DFT results

| crystal | space group | case | functional | result | measured |
|---|---|---|---|---|---|
| S5Se2Y5 | C2/m | - | r2SCAN+rVV10 | heat of formation -2.34 eV per atom | - |
| O6Ru2Zn | P42/mnm | - | DFT-r2SCAN | D_calc 6.31 g/cm³; formation energy ΔEcp relative to the most competing phases -28 meV per atom; energy of cohesion 4.65 eV per atom | - |
| cinnabar-type mercury selenide | P3221 | - | r2SCAN+rVV10 | average volume per atom 26.1 A^3/atom | HgSe (F-43m): volume 28.07 Å³/atom (diffraction) |
| sodium lanthanum titanate | R3 | - | DFT-HSE06 | calculated VBM–CBM gap 3.89 eV | - |
| Ag5Pd6Sn | P2/m | - | DFT-r2SCAN | magnetic moment per atom 0.00 μB per atom | - |
| PbS3 | P21/m | - | r2SCAN+rVV10 | heat of formation -0.25 eV per atom | - |
| ZrO2 | Pca21 | (111) surface | r2SCAN+rVV10 | surface energy per unit area 1.57 J m⁻² | ZrO2 (monoclinic, P21/c): mean surface energy 1.9 J/m² (surface enthalpy, derived from calorimetric data) |
| Y4Ti3GeO14 | R-3m | (21-31) surface | DFT-r2SCAN | surface energy per unit area 1.25 J m⁻² | - |
| N6YZr5 | C2/m | - | DFT-PBEsol | bulk modulus B0 252 GPa | - |
| YNi4B | P6/mmm | - | DFT-r2SCAN | heat of formation -0.46 eV per atom | - |
| RhTiZn | P63/mmc | - | DFT-r2SCAN | D_calc 8.33 g/cm³; formation energy ΔEcp relative to the most competing phases 132 meV per atom; energy of cohesion 4.40 eV per atom; Fermi-level density of states 0.80 per eV per atom | - |
| CdTeY2 | Cmcm | - | DFT-r2SCAN | average volume per atom 28.3 A^3/atom | - |